First-principles data

1. Ti₅NbC₆ (#164): r²SCAN theoretical bandgap energy 0.00 eV
2. Al₂Ag₂Mg (#12), +2.4% isotropic strain within the (001) plane: r²SCAN theoretical bandgap energy 0.00 eV
3. AlGa₂InSb₄ (#82), [110] axis strained by +3%, remaining dimensions unchanged: r2SCAN+SOC theoretical bandgap energy 0.21 eV
4. Al2In2P3As (P3m1): r2SCAN+D3(BJ) theoretical bandgap energy 1.80 eV
5. Pb₄CGe₃ (#115), -3% isotropic strain within the (001) plane: rev-vdW-DF2 theoretical bandgap energy 0.00 eV
6. InTe (#160), -1.5% isotropic strain within the (0001) plane: HSE06+D3(BJ) theoretical bandgap energy 0.91 eV; vs observed: unstrained InTe (tetragonal TlSe-type, I4/mcm): band gap = 0.4 eV (77 K, scanning tunnelling spectroscopy)
7. WScSr₂S₃O₃ (#8): HSE06 (remark: doubtful: a missing or small moment may come from starting with too little spin, or none) theoretical bandgap energy 0.00 eV
8. ThCr2Si2-type Rh₂SrAs₂, [001] axis strained by +3.6%, remaining dimensions unchanged: OFR2 theoretical bandgap energy 0.00 eV